Li4Zr2Se3S3 (space group Cm) / r2SCAN meta-GGA / volume per atom: 22.2 Å³ per atom
Ni₂AgSn (space group P6₃/mmc) / r2SCAN meta-GGA / volume per atom: 15.2 Å³ per atom
AlB₂PAs₂ (space group Imm2), ε_[010] = -2%, uniaxial / PET-OMat-S (machine-learned potential) / volume per atom: 15.9 Å³ per atom
Ti₂BTe (space group R3̄m) / SOGGA / volume per atom: 15.6 Å³ per atom
ScZrZn (space group P4/nmm) / DFT (PBEsol) / volume per atom: 19.8 Å³ per atom
In5Ga2As3P4 (space group R3m) / r2SCAN meta-GGA / volume per atom: 25.3 Å³ per atom
molybdenum diphosphide (MoP₂) (space group Cmc2₁), ε_biax = +2% in the (100) plane / vdW-DF3-opt1 / volume per atom: 15.1 Å³ per atom
silicon monophosphide (SiP) (space group R3m), ε_[11̄00] = +2%, uniaxial / rev-vdW-DF2 / volume per atom: 20.7 Å³ per atom [experimental value: unstrained SiP (Cmc21): volume = 20.64 Å³/atom (293 K, diffraction)]
Y₂IrNiB₂N₂ (space group P4̄m2) / DFT (PBEsol) / volume per atom: 11.8 Å³ per atom
LiTlS (space group P3m1) / r2SCAN+D4 / volume per atom: 23.8 Å³ per atom
bismuth oxide fluoride (BiOF) (space group R3̄m) / r2SCAN meta-GGA / volume per atom: 15.5 Å³ per atom [experimental value: BiOF (P4/nmm): volume = 14.57 Å³/atom (diffraction)]
Mn2InGa (space group P4/mmm) / PET-OMat-S (machine-learned potential) / volume per atom: 15.4 Å³ per atom
TbRu₂B₂ (space group I4/mmm) / r2SCAN meta-GGA / volume per atom: 14.7 Å³ per atom
Ti₂TaBi (space group P4/mmm) / LAK / volume per atom: 19.6 Å³ per atom
Ge₅S₂Se₃ (space group I4/mmm) / BEEF-vdW / volume per atom: 22.7 Å³ per atom
Ga₃Al₂N₄P (space group R3m), ε_biax = -1% in the (101̄0) plane / r2SCAN+D3(BJ) / volume per atom: 12.2 Å³ per atom
LaY₃Se₈ (space group Cm) / DFT (PBEsol) / volume per atom: 26.5 Å³ per atom
Hg3GeS4 (space group P1) / DFT-LDA / volume per atom: 21.1 Å³ per atom
ScInAl₂N₄ (space group R3̄m), at 10 GPa / DFT (PBEsol) / volume per atom: 9.7 Å³ per atom
TiS3 (space group Cmcm) / r2SCAN+rVV10 / volume per atom: 18.9 Å³ per atom [experimental value: TiS3 (P21/m): volume = 18.12 Å³/atom (293 K, diffraction)]
InAl₂P₃ (space group I4̄m2), ε_[001] = +3%, uniaxial / DFT-LDA / volume per atom: 21.9 Å³ per atom
Y₃PS₂ (space group Immm) / SevenNet-l3i5 (machine-learned potential) / volume per atom: 21.9 Å³ per atom
Ta3Ir4Cu (space group Pmmm) / PET-MAD-S 1.6 (machine-learned potential) / volume per atom: 15.3 Å³ per atom
ScZrRuCo (space group P4mm) / HSE06 hybrid DFT / volume per atom: 16.1 Å³ per atom
Ca₆HfSe₈ (space group Fm3̄m) / optB88-vdW / volume per atom: 27.1 Å³ per atom
Au₂Br₃Cl (space group Pm) / r2SCAN+rVV10 / volume per atom: 27.5 Å³ per atom
AgSbSn (space group I4mm) / DFT (PBEsol) / volume per atom: 23.0 Å³ per atom
In2PAs (space group P3m1) / OFR2 / volume per atom: 26.7 Å³ per atom
YZrIr₂Ga (space group F222) / r2SCAN meta-GGA / volume per atom: 19.7 Å³ per atom
Nb₂AlC (space group R3̄m), ε_biax = +3% in the (0001) plane / r2SCAN+D3(BJ) / volume per atom: 15.1 Å³ per atom
MgSc₂O₄ (space group Cmce) / DFT (PBEsol) / volume per atom: 11.4 Å³ per atom
Be₄Se₃S (space group I4mm) / rVV10 / volume per atom: 18.2 Å³ per atom